{"compound": "Al3AsS3", "space_group": "#160", "method": "rSCAN", "density of states within about 0.2 eV of the Fermi level [states/eV per atom]": 0.415}
{"compound": "SnNiAg2", "space_group": "#6", "system": "(001) in-plane biaxial strain of +0.75%", "method": "GGA-PBEsol", "density of states within about 0.2 eV of the Fermi level [states/eV per atom]": 0.431, "energy relative to the unstrained cell [meV/atom]": 0.708, "mean in-plane stress, positive in tension [GPa]": 1.004}
{"compound": "LiSi", "space_group": "#71", "method": "GGA-PBEsol", "density of states within about 0.2 eV of the Fermi level [states/eV per atom]": 0.187, "mean Fermi velocity [10⁵ m/s]": 6.714}
{"compound": "Al2NiRu", "space_group": "#123", "method": "GGA-PBE", "density of states within about 0.2 eV of the Fermi level [states/eV per atom]": 0.351, "mean Fermi velocity [10⁵ m/s]": 5.305, "shear modulus (Hill average) [GPa]": 100.9, "Young's modulus (Hill average) [GPa]": 254.3, "elastic constant C11 [GPa]": 283.2, "elastic constant C12 [GPa]": 128.9}
{"compound": "NbP", "space_group": "Fm-3m", "method": "revPBE", "remark": "doubtful", "density of states within about 0.2 eV of the Fermi level [states/eV per atom]": 0.765, "mean Fermi velocity [10⁵ m/s]": 6.546}
{"compound": "MoReNa2O6", "space_group": "#148", "system": "+2.4% shear deformation between [1-100] and [0001]", "method": "GGA-PBE", "density of states within about 0.2 eV of the Fermi level [states/eV per atom]": 0.278, "energy relative to the unstrained cell [meV/atom]": 2.102, "shear stress [GPa]": 2.565}
{"compound": "Co3Pd3Si2", "space_group": "#47", "method": "GGA-PBE", "density of states within about 0.2 eV of the Fermi level [states/eV per atom]": 0.903, "spin polarisation near the Fermi level [%]": -69.62, "largest spin moment on one atom [μB]": 1.399}
{"compound": "rock-salt YTe", "method": "r²SCAN", "density of states within about 0.2 eV of the Fermi level [states/eV per atom]": 0.557, "mean Fermi velocity [10⁵ m/s]": 8.235}
{"compound": "Ag2CoGeO4", "space_group": "P-3m1", "system": "+2% biaxial strain in the (10-10) plane", "method": "r2SCAN+rVV10", "density of states within about 0.2 eV of the Fermi level [states/eV per atom]": 0.311}
{"compound": "Fe", "space_group": "#229", "system": "+1.6% (001) biaxial strain, out-of-plane dimension fixed", "measured": "unstrained Fe (Im-3m): ordered moment 2.2 μB (for Fe, neutron scattering)", "method": "DFT-LDA", "density of states within about 0.2 eV of the Fermi level [states/eV per atom]": 1.028, "mean Fermi velocity [10⁵ m/s]": 4.094, "spin polarisation near the Fermi level [%]": 36.50, "largest spin moment on one atom [μB]": 1.996, "energy relative to the unstrained cell [meV/atom]": 8.615, "mean in-plane stress, positive in tension [GPa]": 8.339}
{"compound": "TaTiTe4", "space_group": "#164", "system": "-4.5% strain applied along the [11-20] axis", "method": "r2SCAN+rVV10", "density of states within about 0.2 eV of the Fermi level [states/eV per atom]": 0.571}
{"compound": "Nb3MoRu4", "space_group": "Pmmm", "method": "DFT-LDA", "density of states within about 0.2 eV of the Fermi level [states/eV per atom]": 1.145}